DFT results

Within HSE, Zr4Rh4Sb3As (space group P-43m) is found to have a cell volume per atom of 20.0 Å³ per atom. V3B4 (space group C2/m, No. 12) was studied in r²SCAN, where its cell volume per atom equals 8.4 Å³ per atom. As measured, V3B4 (Immm) has a volume of 8.62 Å³/atom (295 K, diffraction). Sc4CuAg3O8 (space group R-3m) was studied in MACE-MPA-0 (machine-learned potential), where its cell volume per atom equals 14.0 Å³ per atom. Cd2SnPbP4 (space group I-4, No. 82) was studied in LAK, where its cell volume per atom equals 27.6 Å³ per atom. LaRuNiAs2 (space group P4/nmm, No. 129) was studied in PET-OMat-S (machine-learned potential), where its cell volume per atom equals 17.8 Å³ per atom. Ba2InPbP (space group P21/m, No. 11) was studied in r²SCAN, where its cell volume per atom equals 37.9 Å³ per atom. Nd2CN2O2 (space group P-3m1, No. 164) was studied in r²SCAN, where its cell volume per atom equals 15.4 Å³ per atom. Within MACE-MPA-0 (machine-learned potential), Sr2CoTcO6 (space group I4/m, No. 87) (remark: not the ground state) is found to have a cell volume per atom of 12.7 Å³ per atom. Within MACE-MPA-0 (machine-learned potential), MgLaZn2In (space group F222, No. 22) is found to have a cell volume per atom of 22.9 Å³ per atom. Within r²SCAN, tungsten sesquioxide (space group R-3c, No. 167) is found to have a cell volume per atom of 10.7 Å³ per atom. Sr2ZrMnO6 (space group Fm-3m, No. 225) was studied in r²SCAN (remark: not the ground state), where its cell volume per atom equals 12.4 Å³ per atom. Within GGA-PBEsol, germylpotassium (space group P21/m, No. 11) is found to have a cell volume per atom of 16.0 Å³ per atom.